Simulation summary

In experiments on AuAgTe4 (P2/c), b = 4.478 Å (X-ray structure refinement, on the paper's own axes). In experiments on unstrained AuAgTe4 (sylvanite, P2/c), the density is 8 g/cm³. According to r²SCAN, monoclinic AuAgTe₄ (space group P2/c) (+1.5% uniaxial strain along [010]) has an a-axis length of 8.969 Å, a unit-cell edge length b of 4.687 Å, a c of 10.21 Å, a theoretical density of 7.598 g cm⁻³, a mean distance to the closest neighbouring atom of 2.710 Å and a shortest Te–X distance (X in the first shell) of 2.686 Å.